Computed values

Compound  Space group  Case  Theory  Remark  Result  measured
lacunar spinel V4GaSe8(001) slab  F-43m  5.0 Å thick  HISS  doubtful  maximum site-projected spin moment 1.970 μB  -
La2 Ni2 O5  C2/c  -  AM05  doubtful: the moment doesn't fit the electron count, so bands are partly filled on this k-mesh  maximum site-projected spin moment 1.060 μB  -
Cl4 Mn1  P2/c  -  r2SCAN+rVV10  -  maximum site-projected spin moment 2.827 μB  -
Ba8 N1 O11 Sr4  C2  -  DFT (PBEsol)  -  maximum site-projected spin moment 0.775 μB  -
Tm  -  (001) thin film, ~8 Å thick, outermost Tm replaced by La  HSE03  -  maximum site-projected spin moment 2.033 μB  -
Se6 Ta1 Te2 W3  P-6m2  Fe incorporated on the W sublattice (next to 3 Se and 3 Te), on 1 of 9 sublattice sites  r2SCAN+rVV10  -  maximum site-projected spin moment 2.814 μB  -
LaCrS3  Pnma  -  GAM  -  maximum site-projected spin moment 3.195 μB  -
MnTiF6  Fm-3m  (001) surface, 7.9 Å film  hybrid DFT (HSE06)  -  maximum site-projected spin moment 4.385 μB  -
M-YTaO4  C2/c  Ru substituting for Ta, 1 in 4  DFT (r2SCAN)  doubtful  maximum site-projected spin moment 1.627 μB  -
Bi1 In2 Ir1 O8(010) slab  Cmmm  6.9 Å thick  DFT (r2SCAN)  not the ground state  maximum site-projected spin moment 0.899 μB  -
Al1 Mo1 O8 Sr4  Cmmm  neutral O vacancy (next to 1 Mo), 28-atom simulation cell  DFT (PBEsol)  doubtful: differences from other cells or methods may come from unequal k-meshes, smearings or other settings  maximum site-projected spin moment 1.032 μB  -
Ba2 Ca2 Co1 Mn1 N4  Cm  -  DFT (r2SCAN)  -  maximum site-projected spin moment 1.914 μB  -
Ni1 O4 W1  P2/c  -  PBEsol+SOC  not the ground state  maximum site-projected spin moment 1.541 μB; largest absolute orbital contribution to an atom's magnetic moment 0.163 μB  ordered moment 2.25 μB (for Ni, by neutron diffraction, on a single crystal)
CuZn2P2O8  P-1  -  LDA+U  -  maximum site-projected spin moment 0.677 μB  -
LiNbFeSn  F-43m  (110) surface, 8.6 Å film  r2SCAN+rVV10  -  maximum site-projected spin moment 2.492 μB  -
Fe1 Ni1 O6 Sr2  Fm-3m  neutral O vacancy, 40-atom simulation cell  r2SCAN+rVV10  -  maximum site-projected spin moment 2.939 μB  -
Br4 Cl2 Cs2 K1 Mo1  I4/mmm  -  hybrid DFT (HSE06)  -  maximum site-projected spin moment 2.549 μB  -
Co1 Ga4 La2 Ru3  P-4m2  neutral native La interstitial, 30-atom simulation cell  DFT (PBEsol)  doubtful: two programs disagree under PBEsol  maximum site-projected spin moment 0.151 μB  -
Ge2 Np1 Rh2(100) slab  I4/mmm  4.0 Å thick  DFT (LDA)  doubtful: the result may have an error that comes from the set-up or the analysis  maximum site-projected spin moment 3.353 μB  -
Y2VO5  C2/c  -  r2SCAN+D3(BJ)  -  maximum site-projected spin moment 0.692 μB  -
Br6 Cs2 Mn1(110) slab  Fm-3m  11.2 Å thick  DFT (r2SCAN)  -  maximum site-projected spin moment 3.277 μB  -
B2 Mn3 O6  Pnnm  -  AM05+U  not the ground state  maximum site-projected spin moment 4.665 μB  -
montebrasite (LiHAlPO5)  -  neutral Al vacancy (site 1 of 2), 36-atom simulation cell  DFT (LDA)  doubtful: differences from other cells or methods may come from unequal k-meshes, smearings or other settings  maximum site-projected spin moment 0.355 μB  -
Cl1 Mn1 S2 Sb1(010) slab  Pnma  7.5 Å thick  hybrid DFT (HSE06)  not the ground state  maximum site-projected spin moment 4.516 μB  -